formula  symmetry  system  theory  remark  result  measured
orthorhombic Mg2SnZn2Te5  Imm2  -  r²SCAN  -  electron effective mass 0.69 m₀  -
tetragonal NaCa2SbO  P4/mmm  -  B3PW91  -  calculated electronic band gap 1.83 eV  -
hexagonal Cu3O  P6322  -  LDA  -  formation energy per atom -0.24 eV/atom  -
triclinic H2InCl5  P1  -  r2SCAN+D3(BJ)  -  unit cell dimension a 5.183 Å; lattice parameter b 6.488 Å; lattice constant c 6.686 Å; volumetric mass density 2.544 g/cm^3; mean nearest-neighbour (NN) spacing 1.769 Å  -
tetragonal AgZn2AlSe4  I-42m  -  r²SCAN  -  unit cell dimension a 5.812 Å; lattice constant c 11.21 Å; volumetric mass density 5.101 g/cm^3; mean nearest-neighbour (NN) spacing 2.443 Å; average distance from Se to its 4 nearest neighbors 2.490 Å  -
orthorhombic TiAgGa  Amm2  -  MS-B86bl  -  atomic volume 16.3 Å3/atom  -
rhombohedral NaLuTe2  R-3m  -  PET-OMAD-S+D3(BJ) (machine-learned potential)  -  single-crystal elastic constant C44 22.66 GPa; ν_VRH 0.274; speed of sound (longitudinal, polycrystalline) 3.014 km s⁻¹; polycrystalline transverse sound velocity 1.683 km s⁻¹; Debye temperature derived from elastic moduli 183.8 K  -
Mg2CdZnTe4  Pmm2  -  PET-MAD-S 1.6 (machine-learned potential)  -  formation energy per atom -0.83 eV/atom  -
rhombohedral Ca2Zn3Si  R-3m  -  GGA-PBEsol  without LO-TO splitting  highest-frequency Γ mode without LO–TO splitting 240 cm^-1  -
cubic ordered Ta0.5Nb0.5Mo  Fm-3m  -  GGA-PBEsol  -  lowest ω_opt(Γ) (< 0 if imaginary) 192.6 cm^-1; total EPC strength λ 0.264; electronic mean free path at T = 300 K 16.42 nm  -
rhombohedral BaCu4As2  R-3m  -  LDA  -  electronic density of states near the Fermi level (within about 0.2 eV) 0.297 states/eV per atom  -
monoclinic Pt2Ge2TeS  P21  at 10 GPa  r²SCAN  -  unit cell dimension a 5.983 Å; lattice parameter b 5.989 Å; lattice constant c 5.992 Å; volumetric mass density 10.76 g/cm^3; mean nearest-neighbour (NN) spacing 2.422 Å; minimum first-shell coordination distance d_min of Te 2.544 Å  -
orthorhombic YPd  Cmcm  uniaxial ε_[010] = +2.4%, ε⊥ = 0  WC  -  electronic density of states near the Fermi level (within about 0.2 eV) 0.704 states/eV per atom; ⟨vF⟩ 4.661 10⁵ m/s  -
PtCu3Ag2  P-3m1  on the lattice of NiCu3Ag2  HSE06  -  lowest ω_opt(Γ) (< 0 if imaginary) 44.30 cm^-1  -
orthorhombic YAl2N3  Cmc21  -  PET-OMAD-S (machine-learned potential)  -  average lattice thermal conductivity at 300 K 14.77 W/(m·K); orientation-averaged phonon thermal conductivity at 300 K for isotopically pure material 14.78 W/(m·K)  -
BaPtTeO6  P312  -  PET-OMat-S (machine-learned potential)  -  atomic volume 16.0 Å3/atom  -
triclinic CoNbVO6  P1  -  vdW-DF-C09  -  net spin moment 0.33 Bohr magnetons per atom  -
monoclinic Cu2HgTiSSe3  Cm  applied [001]–[010] shear of +3%  LDA  doubtful: the gap is so narrow that the bands may be crossed or inverted  calculated Eg (direct) 0.273 eV  -
monoclinic LaNbO4  P21/c  -  MACE-MPA-0+D3(BJ) (machine-learned potential)  -  atomic volume 14.2 Å3/atom  LaNbO4 (C2/c): volume = 13.85 Å³/atom (diffraction)
monoclinic CsRb5Au4I2  C2  -  MACE-MPA-0 (machine-learned potential)  -  incompressibility 11 GPa  -
1T-PtSe2  P-3m1  +2.25% shear strain between [11-20] and [0001]  r2SCAN+D3(BJ)  -  lowest ω_opt(Γ) (< 0 if imaginary) 176.3 cm^-1  -
tetragonal TiW  P4/nmm  -  r²SCAN  -  atomic volume 16.3 Å3/atom  -
rhombohedral MnHfBr6  R-3  -  PBEsol+DMFT  -  largest screened d-shell local moment in the paramagnetic phase 4.859 Bohr magnetons; largest instantaneous d-shell magnetic moment 4.874 Bohr magnetons  -
La2CoNiO6  R-3  -  HISS  -  net spin moment 0.30 Bohr magnetons per atom  -
tetragonal Cs3Ag2Cl  P4/mmm  -  SevenNet-l3i5 (machine-learned potential)  -  atomic volume 43.1 Å3/atom  -
trigonal BaIrRhO6  P312  under uniaxial strain of +1% in the [0001] direction  r²SCAN  without LO-TO splitting  highest-frequency Γ mode without LO–TO splitting 692 cm^-1  -
orthorhombic Ga3AlAsSb3  Pmm2  -  r²SCAN  -  formation energy per atom -0.29 eV/atom  -
hexagonal BaAu3Ga2  P6/mmm  -  GGA-PBEsol  -  single-crystal elastic constant C33 140.7 GPa; single-crystal elastic constant C44 35.56 GPa; Drude plasma energy ħω_p averaged over directions 5.766 eV; ωp (basal plane) 4.336 eV; intraband plasma frequency ωp (E ∥ c) 7.881 eV; mean ρ0 × λ over crystal directions 12.33 10⁻¹⁶ Ω m²  -
rutile SnO2  P42/mnm  -1.2% (100) biaxial strain  HSE06  -  lowest ω_opt(Γ) (< 0 if imaginary) 124.6 cm^-1  -
TiTa3Si2  Fmm2  -  BEEF-vdW  -  calculated electronic band gap 0.00 eV  -
scheelite LuVO4  -  -0.5% (110) biaxial strain  GGA-PBEsol  -  static dielectric constant κ 16.8  -
tetragonal Fe6ZnSi  P4/mmm  -  PBEsol+DMFT  -  largest screened d-shell local moment in the paramagnetic phase 2.252 Bohr magnetons; largest instantaneous d-shell magnetic moment 2.554 Bohr magnetons  -